Simulation summary

When monoclinic Cu$_2$S$_3$Sn is calculated with r2SCAN+rVV10, the net magnetization is 0.00 μ_B/atom.
We ran DFT-r2SCAN on B$_2$Ba$_3$Hf$_3$O$_{12}$ (P$\bar{6}$2m, No. 189) and found that its mean atomic volume is 14.2 Å^3/atom.
When B$_8$PtTa$_7$ (Pmmn, No. 59) (compare: mixture) is calculated with DFT-PBEsol, the PBEsol equilibrium volume is 10.96 Å^3/atom and the PBEsol formation energy is -0.835 eV atom⁻¹.
We ran r2SCAN+U on MgO$_2$V (Fd$\bar{3}$m, No. 227) and found that its bulk modulus K is 176 GPa.
When ThTe2 (Pnma) is calculated with r2SCAN+rVV10, the mass density is 8.52 g cm⁻³, the decomposition energy (negative if stable) is -43 meV atom⁻¹ and the energy of cohesion is 5.17 eV atom⁻¹.
We ran DFT-r2SCAN on Mo11TcGe12Si12 (Amm2) and found that its mean atomic volume is 14.2 Å^3/atom.
When CeCmO4 (P4/nmm) is calculated with DFT-r2SCAN, the mass density is 9.38 g cm⁻³, the decomposition energy (negative if stable) is 6 meV atom⁻¹, the energy of cohesion is 6.55 eV atom⁻¹ and the density of states at the Fermi level is 0.26 per eV per atom.
We ran DFT-PBEsol on GeSiO4 (C2221) and found that its net magnetization is 0.00 μ_B/atom.
When Cu$_3$Na$_3$P$_2$ (R$\bar{3}$m, No. 166) is calculated with DFT-r2SCAN, the net magnetization is 0.00 μ_B/atom.
When AlCoGa$_2$ (Cmcm, No. 63) is calculated with DFT-r2SCAN, the mean atomic volume is 13.9 Å^3/atom.
We ran DD-RSH-CAM with spin-orbit coupling on BaHLuO$_2$ (P3$_2$21, No. 154) and found that its theoretical DD-RSH-CAM direct–fundamental gap difference E$_g$,dir − E$_g$ is 0.14 eV.
We ran DFT-r2SCAN on alpha-CTa$_2$ (P$\bar{3}$m1, No. 164) and found that its bulk modulus K is 273 GPa.
When LaNiGe (P4/nmm) is calculated with a learned potential, on a structure that the potential relaxed and DFT didn't, the MLIP-relaxed volume (no DFT relaxation) is 20.55 Å^3/atom, the MLFF formation energy E$_{form}$ of the MLFF-optimised structure without DFT re-optimisation is -0.725 eV atom⁻¹ and the MLP-predicted formation energy with respect to competing phases for a structure relaxed by the MLP only, without DFT is 32 meV atom⁻¹.
When CuO$_3$V (C2/c, No. 15) is calculated with r2SCAN+U, the mean atomic volume is 12.0 Å^3/atom.
We ran DFT-r2SCAN on rhombohedral KNbO$_3$ (R3m, No. 160) and found that its mean atomic volume is 13.0 Å^3/atom. When KNbO3 (P4mm) is measured, the volume is 12.98 Å³/atom (diffraction).
When Cs2HgSnS4 (C2/m) is calculated with r2SCAN+rVV10, the mean specific surface energy of the Wulff polyhedron is 0.19 J/m^2, the Wulff area ratio A$_{hkl}$/A$_{total}$ for the dominant form is 35 %, the equilibrium morphology flatness is 1.02, the elongation of the Wulff shape is 1.65, the equilibrium morphology sphericity is 0.86 and the formation energy of a 5 nm nanoparticle is -0.821 eV atom⁻¹.
We ran DFT-HSE06 on Ba2GaNbO6 (Fm-3m) and found that its formation energy per atom is -2.75 eV atom⁻¹.
When zinc-blende Sn$_{0.5}$Ge$_{0.5}$ is calculated with DFT-r2SCAN, the bulk modulus K is 54 GPa.
We ran DFT-r2SCAN on Re3N (P63/mmc) and found that its mean atomic volume is 12.2 Å^3/atom.
When beta-O$_7$Si$_2$Y$_2$ is calculated with DFT-r2SCAN, the electronic part of the relative permittivity at the r²SCAN level is 3.06.
When Al$_2$Ni$_6$Zr$_3$ (P$\bar{6}$m2, No. 187) is calculated with DFT-r2SCAN, the theoretical bandgap is 0.00 eV.
When Au$_5$CuLi$_{11}$NaSn$_6$ (P3m1, No. 156) is calculated with r2SCAN+rVV10, the mass density is 7.62 g cm⁻³, the energy of cohesion is 3.09 eV atom⁻¹ and the density of states at the Fermi level is 0.269 per eV per atom.
When the (210) face of BeTe$_2$Zn (Pna2$_1$, No. 33) is calculated with DFT-r2SCAN, the γ$_{surf}$ is 0.33 J/m^2.
We ran r2SCAN+rVV10 on Sc$_2$Te (C2/m, No. 12) (remark: the magnetic order is undecided) and found that its net magnetization is 0.00 μ_B/atom.
When the (001) face of HfI$_{14}$Mg$_2$Sn$_3$ (P1, No. 1) is calculated with DFT-r2SCAN (remark: may be polar), the γ$_{surf}$ is 0.11 J/m^2.
When M-Nb$_2$O$_5$ is calculated with a learned potential, on slabs that it relaxed and DFT didn't, the area-weighted surface energy of the Wulff shape (MLIP-relaxed slabs, no DFT relaxation) is 0.81 J/m^2, the area fraction of the dominant facet family in the Wulff shape (MLIP-relaxed slabs, no DFT relaxation) is 74 %, the equilibrium crystal shape (ECS) flatness (slabs relaxed by ML potential, not DFT) is 1, the elongation of the Wulff construction from slabs optimized with a machine learning interatomic potential but not with DFT is 1.63 and the ECS sphericity from MLFF-relaxed slabs without DFT relaxation is 0.82.
When BaGe$_4$O$_9$ (Pca2$_1$, No. 29) is calculated with DFT-r2SCAN, the bulk modulus K is 99 GPa.
When the (11-1) surface of Cu5Nb4O12 (C2/m) is calculated with DFT-r2SCAN, the γ$_{surf}$ is 0.76 J/m^2.
We ran DFT-r2SCAN on Mg2Cu (I4/mcm) and found that its mean atomic volume is 17.7 Å^3/atom. In experiments on Mg2Cu (Fddd), the volume is 18.22 Å³/atom (diffraction).
When CdCu$_2$SiTe$_4$ (Pc, No. 7) is calculated with DFT-r2SCAN, the net magnetization is 0.00 μ_B/atom.
When H$_3$KSSi (C2/m, No. 12) is calculated with r2SCAN+rVV10, the self-trapping energy for holes is 0.85 eV and the self-trapped hole level depth is 2.08 eV.
We ran r2SCAN, with faces that a learned potential relaxed and DFT didn't on FNa$_3$S (Im$\bar{3}$, No. 204) and found that its E$_f$ (5 nm NP, from slabs relaxed by MLIP, not DFT) is -1.866 eV atom⁻¹.